Pb2SeSO6 (Pm, #6) was studied in PBEsol, where its a equals 4.495 Å, its lattice parameter b equals 5.408 Å, its cell length c equals 6.446 Å, its mass density equals 6.869 g/cc, its average distance from each atom to its closest neighbor equals 1.813 Å and its ∠(a, c) of the conventional cell equals 106.5 degrees. Within PBEsol, Rb<sub>2</sub>MnTe<sub>2</sub> (Ibam) is found to have an a of 7.545 Å, a lattice parameter b of 14.53 Å, a cell length c of 6.988 Å, a mass density of 4.171 g/cc, an average distance from each atom to its closest neighbor of 3.094 Å and a d<sub>min</sub>(Te–first shell) of 2.719 Å. When it is measured, a = 7.667, b = 14.571, c = 6.996 Å (diffraction, on the paper's own axes). PbSnNCl (R3m) was studied in PBEsol, where its a equals 3.591 Å, its cell length c equals 22.52 Å, its mass density equals 7.439 g/cc and its average distance from each atom to its closest neighbor equals 2.595 Å. Within PBEsol, HfSn<sub>3</sub>O<sub>8</sub> (P-4m2) is found to have an a of 3.561 Å, a cell length c of 10.69 Å, a mass density of 8.121 g/cc and an average distance from each atom to its closest neighbor of 2.037 Å. Within PBE, Ge<sub>3</sub>N<sub>4</sub> (P31c) is found to have an a of 8.303 Å, a cell length c of 6.004 Å, a mass density of 5.075 g/cc, an average distance from each atom to its closest neighbor of 1.852 Å and a shortest Ge–X distance (X any atom) of 1.844 Å. In the lab, Ge3N4 (P31c) shows a = 8.202, c = 5.941 Å (α) and a density of 5.25 g/cm³ (α). Within PBE+D3(BJ), WMo<sub>2</sub>S<sub>6</sub> (Cm) is found to have an a of 15.07 Å, a lattice parameter b of 3.154 Å, a cell length c of 7.021 Å, a mass density of 6.080 g/cc, an average distance from each atom to its closest neighbor of 2.400 Å and a ∠(a, c) of the conventional cell of 111.6 degrees. NiAs2O6 (P-31m) (+2% biaxial strain in the (0001) plane) was studied in PBE, where its a equals 4.952 Å, its cell length c equals 4.428 Å, its mass density equals 5.378 g/cc, its average distance from each atom to its closest neighbor equals 1.914 Å, its d<sub>min</sub>(O–first shell) equals 1.884 Å and its distance from oxygen to the furthest atom in its first coordination sphere equals 1.884 Å. In experiments on unstrained NiAs2O6 (P-31m), a = 4.758, c = 4.435 Å (neutron powder diffraction). NiZnGa<sub>2</sub> (P-3m1) (at a pressure of 2 GPa) was studied in PBEsol, where its a equals 3.815 Å, its cell length c equals 4.803 Å, its mass density equals 7.228 g/cc, its average distance from each atom to its closest neighbor equals 2.400 Å, its d<sub>min</sub>(Ga–first shell) equals 2.400 Å and its distance from gallium to the furthest atom in its first coordination sphere equals 2.912 Å. Within PBEsol, rock-salt YS (Fm-3m) (at a pressure of 2 GPa) is found to have an a of 5.424 Å, a mass density of 5.035 g/cc, an average distance from each atom to its closest neighbor of 2.712 Å, a d<sub>min</sub>(S–first shell) of 2.712 Å, a distance from sulfur to the furthest atom in its first coordination sphere of 2.712 Å and a volume change of -1.829 %. Experimentally, YS (Fm-3m) at ambient pressure has a density of 4.95 g/cm³. Experimentally, YS (cubic, Fm-3m) at ambient pressure has a = 5.496 Å. Within PBEsol, simple cubic Sb (at a pressure of 0.5 GPa) is found to have an a of 3.055 Å, a mass density of 7.091 g/cc, an average distance from each atom to its closest neighbor of 3.055 Å, a d<sub>min</sub>(Sb–first shell) of 3.055 Å, a distance from antimony to the furthest atom in its first coordination sphere of 3.055 Å and a volume change of -0.819 %. Experimentally, Sb (Pm-3m) at ambient pressure has a = 3.16 Å (diffraction). Experimentally, Sb (rhombohedral, R-3m) at ambient pressure has a density of 6.7 g/cm³ (293 K). Within LDA, HfCo<sub>2</sub> (Fd-3m) (at a pressure of 9 GPa) is found to have an a of 6.619 Å, a mass density of 13.58 g/cc, an average distance from each atom to its closest neighbor of 2.475 Å, a d<sub>min</sub>(Hf–first shell) of 2.744 Å, a distance from hafnium to the furthest atom in its first coordination sphere of 2.866 Å and a volume change of -3.464 %. In experiments on HfCo2 (C15, Fd-3m) at ambient pressure, a = 6.896 Å (298 K). TiMoSTe3 (P3m1) was studied in rev-vdW-DF2, where its a equals 3.545 Å, its cell length c equals 13.50 Å, its mass density equals 6.314 g/cc, its average distance from each atom to its closest neighbor equals 2.646 Å, its d<sub>min</sub>(S–first shell) equals 2.419 Å and its distance from sulfur to the furthest atom in its first coordination sphere equals 2.419 Å. Zr<sub>2</sub>HfTiO<sub>8</sub> (Immm) ((001)-plane biaxial strain: -1.6%) was studied in PBEsol, where its a equals 6.218 Å, its lattice parameter b equals 6.643 Å, its cell length c equals 6.810 Å, its mass density equals 6.337 g/cc, its average distance from each atom to its closest neighbor equals 1.989 Å and its d<sub>min</sub>(Zr–first shell) equals 2.038 Å. BaPbPI (Pmm2) (at a pressure of 2 GPa) was studied in PBE, where its a equals 4.223 Å, its lattice parameter b equals 5.006 Å, its cell length c equals 8.328 Å, its mass density equals 4.739 g/cc, its average distance from each atom to its closest neighbor equals 2.934 Å and its d<sub>min</sub>(P–first shell) equals 2.700 Å. MoFeIr<sub>2</sub>B<sub>2</sub> (Pmn2<sub>1</sub>) ((010)-plane biaxial strain: -2%) was studied in PBEsol, where its a equals 3.269 Å, its lattice parameter b equals 6.257 Å, its cell length c equals 6.525 Å, its mass density equals 13.88 g/cc, its average distance from each atom to its closest neighbor equals 2.203 Å and its d<sub>min</sub>(Ir–first shell) equals 2.090 Å. Within PBE, TiNb<sub>3</sub>Co<sub>4</sub> (P4/mmm) ((001)-plane biaxial strain: -1%) is found to have an a of 6.058 Å, a cell length c of 3.081 Å, a mass density of 8.260 g/cc, an average distance from each atom to its closest neighbor of 2.612 Å, a d<sub>min</sub>(Nb–first shell) of 2.639 Å and a distance from niobium to the furthest atom in its first coordination sphere of 3.081 Å. Within PBE, AuCu<sub>3</sub>Sn<sub>4</sub> (P-3m1) is found to have an a of 4.245 Å, a cell length c of 10.44 Å, a mass density of 8.788 g/cc, an average distance from each atom to its closest neighbor of 2.654 Å, a d<sub>min</sub>(Au–first shell) of 2.708 Å and a distance from gold to the furthest atom in its first coordination sphere of 2.864 Å. Within LDA, omega-phase Ti ((11-20)-plane biaxial strain: +0.8%) is found to have an a of 4.471 Å, a cell length c of 2.793 Å, a mass density of 4.969 g/cc, an average distance from each atom to its closest neighbor of 2.637 Å, a d<sub>min</sub>(Ti–first shell) of 2.560 Å and a distance from titanium to the furthest atom in its first coordination sphere of 2.940 Å. As measured, unstrained Ti (α, hcp, P63/mmc) has a density of 4.507 g/cm³. As measured, unstrained Ti (ω, P6/mmm) has a = 4.625, c = 2.813 Å. Within r²SCAN+D3(BJ), cubic RuO<sub>4</sub> is found to have an a of 8.341 Å, a mass density of 3.779 g/cc, an average distance from each atom to its closest neighbor of 1.688 Å, a d<sub>min</sub>(Ru–first shell) of 1.688 Å and a distance from ruthenium to the furthest atom in its first coordination sphere of 1.689 Å. When RuO4 (orthorhombic) is measured, the density is 3.29 g/cm³ (294 K). Within PBE+U, LiCoV<sub>3</sub>O<sub>8</sub> (C2/m) is found to have an a of 10.28 Å, a lattice parameter b of 5.908 Å, a cell length c of 5.986 Å and a ∠(a, c) of the conventional cell of 122.1 degrees. Ga<sub>3</sub>P<sub>2</sub>As (Cc) was studied in PBEsol, where its a equals 6.746 Å, its lattice parameter b equals 11.69 Å, its cell length c equals 6.745 Å, its mass density equals 4.585 g/cc, its average distance from each atom to its closest neighbor equals 2.367 Å and its ∠(a, c) of the conventional cell equals 109.4 degrees. K<sub>2</sub>TeBrF<sub>6</sub> (Fm-3m) (at a pressure of 2 GPa) was studied in r2SCAN, where its a equals 9.508 Å, its mass density equals 3.089 g/cc, its average distance from each atom to its closest neighbor equals 2.351 Å, its d<sub>min</sub>(K–first shell) equals 3.383 Å, its distance from potassium to the furthest atom in its first coordination sphere equals 3.383 Å and its volume change equals -8.986 %. Y<sub>2</sub>LuMn<sub>3</sub>O<sub>9</sub> (P6<sub>3</sub>cm) was studied in PBE+U, where its a equals 6.163 Å and its cell length c equals 11.49 Å. An isolated sheet of Mg<sub>2</sub>SnBr<sub>6</sub> was studied in PBEsol, where its a equals 3.916 Å, its lattice parameter b equals 21.00 Å, its average distance from each atom to its closest neighbor equals 2.704 Å, its height difference Δz between the highest and lowest atoms equals 3.282 Å, its d<sub>min</sub>(Sn–first shell) equals 2.951 Å and its distance from tin to the furthest atom in its first coordination sphere equals 2.963 Å. Si<sub>2</sub>CGe (P-6m2) (at a pressure of 3 GPa) was studied in rVV10, where its a equals 3.625 Å, its cell length c equals 6.836 Å, its mass density equals 3.006 g/cc, its average distance from each atom to its closest neighbor equals 2.093 Å, its d<sub>min</sub>(Ge–first shell) equals 2.093 Å and its distance from germanium to the furthest atom in its first coordination sphere equals 2.093 Å. Mn2PAs (Pmc21) (+0.75% biaxial strain in the (001) plane) was studied in PBE, where its a equals 3.329 Å, its lattice parameter b equals 6.005 Å, its cell length c equals 5.302 Å, its mass density equals 6.760 g/cc, its average distance from each atom to its closest neighbor equals 2.306 Å and its d<sub>min</sub>(As–first shell) equals 2.356 Å. Within r2SCAN, Ti<sub>3</sub>HfCN<sub>3</sub> (R3m) ((0001)-plane biaxial strain: +4.5%) is found to have an a of 3.211 Å, a cell length c of 29.20 Å, a mass density of 7.189 g/cc, an average distance from each atom to its closest neighbor of 2.191 Å, a d<sub>min</sub>(N–first shell) of 2.149 Å and a distance from nitrogen to the furthest atom in its first coordination sphere of 2.282 Å. Within PBEsol, CoNiSi<sub>4</sub> (R-3m) is found to have an a of 3.770 Å, a cell length c of 37.05 Å, a mass density of 5.025 g/cc, an average distance from each atom to its closest neighbor of 2.280 Å, a d<sub>min</sub>(Co–first shell) of 2.245 Å and a distance from cobalt to the furthest atom in its first coordination sphere of 2.321 Å. Within PBE, Ti8Si5Ge3 (Pm) (+2% uniaxial strain along [010]) is found to have an a of 7.460 Å, a lattice parameter b of 3.603 Å, a cell length c of 9.417 Å, a mass density of 4.961 g/cc, an average distance from each atom to its closest neighbor of 2.598 Å and a d<sub>min</sub>(Ti–first shell) of 2.588 Å. Within PBEsol, wurtzite MgO ((11-20)-plane biaxial strain: +3%) is found to have an a of 3.354 Å, a cell length c of 5.166 Å, a mass density of 2.740 g/cc, an average distance from each atom to its closest neighbor of 1.990 Å, a d<sub>min</sub>(Mg–first shell) of 1.990 Å and a distance from magnesium to the furthest atom in its first coordination sphere of 2.009 Å. When unstrained MgO (rock salt, Fm-3m) is measured, the density is 3.579 g/cm³ (293 K, bulk density). Within PBE, PdSe<sub>2</sub> (Pa-3) is found to have an a of 6.270 Å, a mass density of 7.125 g/cc, an average distance from each atom to its closest neighbor of 2.498 Å, a d<sub>min</sub>(Se–first shell) of 2.434 Å and a distance from selenium to the furthest atom in its first coordination sphere of 2.627 Å. Measurements on PdSe2 (distorted pyrite-type orthorhombic, Pbca) find a density of 6.77 g/cm³. Within PBE+D3(BJ), trigonal Te (P3221) (+3.6% uniaxial strain along [0001]) is found to have an a of 4.244 Å, a cell length c of 6.188 Å, a mass density of 6.586 g/cc, an average distance from each atom to its closest neighbor of 2.926 Å, a d<sub>min</sub>(Te–first shell) of 2.926 Å and a distance from tellurium to the furthest atom in its first coordination sphere of 2.926 Å. In the lab, unstrained Te (hexagonal A8, P3121) shows a = 4.457, c = 5.926 Å. In the lab, unstrained Te (hexagonal-rhombohedral, P3121) shows a density of 6.24 g/cm³ (293 K).